Calculated properties

DFT (PBE) run on cubic Ag1 Au1 Zn2 [Fm-3m], +2.4% biaxial strain in the (001) plane (remark: doubtful) finished: strain energy Es = 0.102 meV atom⁻¹
DFT (PBE) run on tetragonal Al1 Li1 O6 Ti2 [P4/mmm], on the lattice of LiAlZr2O6 finished: average nearest-neighbour interatomic distance = 2.149 Å, avg. NN distance at the Ti site (6 neighbors) = 2.048 Å
rigid-ion Morse (force field) run on monoclinic O3 Sn1 Zn1 [C2/m], -2% uniaxial strain along [010] finished: volume per atom = 12.0 Å^3/atom
PW91 run on rhombohedral Bi1 Cl1 Hg2 [R3m] (remark: doubtful: it includes the strain energy of another functional's geometry) finished: formation energy from the elements = -0.17 eV atom⁻¹
DFT (PBE) run on trigonal ordered HgAg2Cl2.5Br0.5 [P3m1] finished: volume per atom = 32.1 Å^3/atom
PET-MAD-S 1.6 (machine-learned potential) run on tetragonal Ba1 Br2 Na4 S2 [P4/mmm] (remark: doubtful: the cell is unstable against strain in DFT) finished: single-crystal elastic constant C44 = 6.10 GPa, Hill-averaged Poisson ratio = 0.336, polycrystalline longitudinal sound velocity = 3.444 km s⁻¹, aggregate shear-wave velocity VS = 1.712 km s⁻¹, Debye temperature ΘD from the average sound velocity = 181.1 K
r²SCAN+D3(BJ)-ATM run on orthorhombic ordered K0.5Li0.5AuS [Amm2], +0.8% biaxial strain in the (001) plane finished: volume per atom = 24.2 Å^3/atom
DFT (PBE) run on orthorhombic ordered Hf0.5Ti0.5O2 [Pmmn], on the lattice of HfZrO4 finished: average nearest-neighbour interatomic distance = 2.013 Å, avg. NN distance at the Ti site (4 neighbors) = 1.986 Å
DFT (PBEsol) run on GeSSe, sheet finished: min. optical phonon freq. at Γ (imag. as negative) = 119.4 cm^-1
DFT (PBEsol) run on tetragonal In1 N3 Sc1 Y1 [I4mm], -3% biaxial strain in the (100) plane, other dimensions held finished: calculated bandgap energy = 0.36 eV
PBE+D3(BJ) run on NiPS3 [C2/m] (remark: not the ground state) finished: lattice parameter a = 5.763 Å, b-axis lattice constant = 9.972 Å, length of lattice vector c = 6.454 Å, theoretical density = 3.489 g/cm3, average nearest-neighbour interatomic distance = 2.120 Å, conventional unit cell angle β = 107.5 deg [observed: a = 5.816, b = 10.074, c = 6.621 Å (monoclinic layered, single crystal, 293 K, single-crystal XRD, on the paper's own axes)]
r2SCAN meta-GGA run on monoclinic O9 Pb3 Sn1 Ti2 [Pm] (remark: doubtful) finished: direction-averaged hole mass mh (harmonic mean) = 0.608 m_e